Computed values

BEEF-vdW run on Cd4SnTe5 (Imm2) finished: hole mass (harmonic mean over directions) = 2.072 m_e
AM05 run on BaSrLuAsO6 (F-43m) finished: formation energy = -2.6 eV per atom
PET-MAD-S 1.6 (machine-learned potential) run on AlGa3SnAs2Se (Cm) finished: transverse speed of sound in a polycrystal = 2.577 km/s, elastic Debye temperature = 291.6 K
optB88-vdW run on MoRh2Cu (I4/mmm) finished: density of states within about 0.4 eV of the Fermi level = 0.683 states/eV per atom
HSE06 run on SrCaNCl (R-3m) finished: theoretical band gap = 3.2 eV
N12 run on Zn4SnGeO8 (C2/m) finished: volume = 11 Å³ per atom
G0W0+BSE run on baddeleyite-type hafnium oxide, +1% uniaxial strain along [001] finished: refractive index at 589 nm with excitons = 2.170; vs experimental value: HfO2 (monoclinic, P21/c): refractive index = 1.88 (film, at 630 nm, sputtered 120 min, 410 nm thick, spectrophotometry)
PBEsol run on ZnGeO3 (zinc metagermanate) (P-1), on the lattice of ZnTiO3 finished: theoretical band gap = 1.9 eV
r²SCAN+SOC run on Cs2PtS2 (Immm) finished: formation energy = -1.1 eV per atom
PET-OMat-S (machine-learned potential) run on NiBi2 (C2/m) finished: lowest optical phonon at the zone centre (negative if imaginary) = 59.57 cm⁻¹
rMS-RPBEl run on CoPdNi2 (R3m), +2.4% biaxial strain in the (0001) plane, other dimensions held finished: density of states within about 0.2 eV of the Fermi level = 1.162 states/eV per atom, mean Fermi velocity = 2.983 10⁵ m/s, spin polarisation near the Fermi level = -69.29 %, largest spin moment on one atom = 1.987 μB
PET-OMat-S+D3(BJ) (machine-learned potential) run on SiF4 (I-43m), at 8 GPa finished: volume = 12 Å³ per atom; vs experimental value: SiF4 (I-43m) at ambient pressure: volume = 15.83 Å³/atom (diffraction)